Compound & Symmetry & System & experiment & Theory & Volume [Å³/atom] \\
\hline
LaPd$_{3}$Si$_{2}$ & C2/m, #12 & - & - & r2SCAN & 18 \\
Mo$_{3}$Ru & Pm$\bar{3}$n, #223 & - & - & r2SCAN & 15 \\
ScCd5 & Cmmm & - & - & r2SCAN & 21 \\
AgCuHgGeTe$_{4}$ & I$\bar{4}$, #82 & - & - & r2SCAN & 30 \\
Pd$_{6}$BiSb & Pmma, #51 & - & - & r2SCAN & 17 \\
CdZr$_{2}$Ti$_{2}$N$_{3}$ & P6$_{3}$/mmc, #194 & spin polarisation off & - & r2SCAN & 13 \\
CuAlOS & P4/nmm, #129 & - & - & r2SCAN & 14 \\
Pr2Sn2O7 & Fd-3m & - & - & r2SCAN & 14 \\
Cs$_{13}$Nb$_{2}$In$_{6}$As$_{10}$ & P$\bar{1}$, #2 & - & volume = 36.84 Å³/atom (293 K, diffraction) & r²SCAN+rVV10 & 37 \\
Sc$_{2}$Te$_{3}$ & Fddd, #70 & spin polarisation off & Sc2Te3 (Fddd): volume = 29.41 Å³/atom (298 K, diffraction) & r²SCAN+rVV10 & 30 \\
KCuSe & P6$_{3}$/mmc, #194 & - & volume = 24.06 Å³/atom (diffraction) & r²SCAN+rVV10 & 24 \\
CaCu$_{2}$O$_{3}$ & Pmmn, #59 & - & - & r2SCAN & 12 \\
BaSn$_{3}$S$_{4}$ & Pm, #6 & - & - & HSE06+D3 & 25 \\
D019 Ti$_{3}$In & - & - & - & r²SCAN+rVV10 & 18 \\
rhombohedral LaGaO3 & R-3c & - & volume = 11.91 Å³/atom (diffraction) & r2SCAN & 12 \\
V$_{6}$RuGa & Pm$\bar{3}$, #200 & - & - & r2SCAN & 13 \\